LiTaMoO6 in P-42_1m, #113 by r2SCAN, at 300 K with vibrations => volume at 300 K with vibrations by r2SCAN 11.49 Å³ per atom
AlRuReO6 in P4_2nm, #102 by r2SCAN, at 300 K with vibrations => volume at 300 K with vibrations by r2SCAN 10.03 Å³ per atom
Cd(OH)2 in Pmn21 by r2SCAN+D4, at 300 K with vibrations => volume at 300 K with vibrations by r2SCAN 9.89 Å³ per atom; vs measured: Cd(OH)2 (Cm): volume = 9.85 Å³/atom (diffraction)
RbOH in Cmc2_1, #36 by r2SCAN+rVV10, at 300 K with vibrations => volume at 300 K with vibrations by r2SCAN 15.96 Å³ per atom
ScPdAs in P-62m, #189 by r2SCAN, at 300 K with vibrations => volume at 300 K with vibrations by r2SCAN 17.38 Å³ per atom
Ag3SO4 in Fm-3m by r2SCAN+D4, at 300 K with vibrations => volume at 300 K with vibrations by r2SCAN 13.84 Å³ per atom
Te2Cl in Pnma by r2SCAN+rVV10, at 300 K with vibrations => volume at 300 K with vibrations by r2SCAN 31.89 Å³ per atom
PbB2O4 in Pbcn, #60 by r2SCAN, at 300 K with vibrations => volume at 300 K with vibrations by r2SCAN 12.77 Å³ per atom
LuBi2O4I in P4/mmm, #123 by r2SCAN, at 300 K with vibrations => volume at 300 K with vibrations by r2SCAN 18.47 Å³ per atom; vs measured: volume = 17.89 Å³/atom (diffraction)
Na2TiTeO6 in R3, #146 by r2SCAN, at 300 K with vibrations => volume at 300 K with vibrations by r2SCAN 12.58 Å³ per atom